First-principles data

At the DFT (PBEsol) level, LiLa2AuO2Se2 (space group P-4m2) shows a cell volume per atom of 19 Å3/atom.
According to AM05, ordered Nb₄Al₀.₅Ga₀.₅Ge (space group P422) has a cell volume per atom of 17 Å3/atom.
At the HSE06+D3(BJ) level, MoBr₆ (space group P3̄1m) shows a cell volume per atom of 28 Å3/atom.
According to r2SCAN meta-GGA, PdSr₃As₄ (space group Immm) (+1.2% (001) biaxial strain) has a cell volume per atom of 28 Å3/atom.
At the HSE06 hybrid DFT level, TiNbZn6 (space group P4/mmm) shows a cell volume per atom of 15 Å3/atom.
According to r2SCAN+D3(BJ), TlLi₂Sb (space group Fm3̄m) has a cell volume per atom of 21 Å3/atom.
According to rVV10, InS (indium monosulfide) (space group P6₃/mmc) has a cell volume per atom of 27 Å3/atom. When InS (Pnnm) is measured, the volume is 23.29 Å³/atom (diffraction).
At the DFT-LDA level, Cu₂Pt₂AsPS₄ (space group Cm) shows a cell volume per atom of 16 Å3/atom.
At the PET-OMat-S (machine-learned potential) level, HfCu₂BaS₄ (space group I222) (uniaxial strain ε = +1.2% along [100]) shows a cell volume per atom of 25 Å3/atom.
At the PET-OMat-S (machine-learned potential) level, Zn₅Be₃S₈ (space group P3m1) shows a cell volume per atom of 18 Å3/atom.
According to DFT-LDA, CaK₂Cl₄ (space group C2/m) has a cell volume per atom of 26 Å3/atom.
According to SevenNet-l3i5 (machine-learned potential), AuGaS2 (space group I-42m) has a cell volume per atom of 25 Å3/atom.
According to DFT (PBEsol), Ag₂CS₃ (space group P2₁/m) has a cell volume per atom of 20 Å3/atom.
According to r2SCAN meta-GGA, SnPb₂S₃ (space group Pmmn) has a cell volume per atom of 27 Å3/atom.
At the PET-MAD-S 1.6 (machine-learned potential) level, CuSrPF (space group P4/nmm) shows a cell volume per atom of 17 Å3/atom.
According to SevenNet-l3i5 (machine-learned potential), CsMgI₃ (cesium magnesium iodide) (space group P6₃/mmc) has a cell volume per atom of 44 Å3/atom.
According to OFR2, VAlSr₂O₆ (space group Fm3̄m) has a cell volume per atom of 11 Å3/atom.
At the SCAN+rVV10 level, ordered Ga₁.₅In₀.₅S₃ (space group R3) shows a cell volume per atom of 19 Å3/atom.
At the rVV10 level, GaSeI (space group C2/m) shows a cell volume per atom of 32 Å3/atom.
According to PBEsol0, Sn₂ZrGeO₈ (space group I4̄) has a cell volume per atom of 11 Å3/atom.
According to PET-OMAD-S (machine-learned potential), B2 CuPd (at 12 GPa) has a cell volume per atom of 12 Å3/atom. As measured, CuPd (Pm-3m) at ambient pressure has a volume of 13.34 Å³/atom (diffraction).
At the r2SCAN meta-GGA level, In₄PtPd₃ (space group Pm) shows a cell volume per atom of 18 Å3/atom.
At the rVV10 level, GeHf₃C₃Sn (space group Pmm2) shows a cell volume per atom of 19 Å3/atom.
At the rVV10 level, CsMnAs (space group P4/nmm) (remark: not the ground state) shows a cell volume per atom of 32 Å3/atom.
According to DFT-LDA, ZrS2 (space group R-3m) has a cell volume per atom of 21 Å3/atom.
According to r2SCAN+D3(BJ), AlS (aluminum monosulfide) (space group P6₃/mmc) (at 1.5 GPa) has a cell volume per atom of 21 Å3/atom.
According to DFT (PBEsol), CdCa₃F₈ (space group Pm3̄m) has a cell volume per atom of 13 Å3/atom.
At the GAM level, ordered Hf₀.₂₅Zr₀.₂₅Ti₀.₅TaGe (space group Amm2) shows a cell volume per atom of 18 Å3/atom.
According to MACE-MPA-0 (machine-learned potential), Al₂Cu₅Au (space group I4/mmm) has a cell volume per atom of 13 Å3/atom.
According to vdW-DF-cx, Mg4RhPd2Au (space group R-3m) (+2% uniaxial strain along [0001]) has a cell volume per atom of 16 Å3/atom.
At the r2SCAN meta-GGA level, InCdLiSe₃ (space group P1) shows a cell volume per atom of 27 Å3/atom.
According to WC, Zn6TiO8 (space group Fm-3m) (+1.5% uniaxial strain along [111]) has a cell volume per atom of 10 Å3/atom.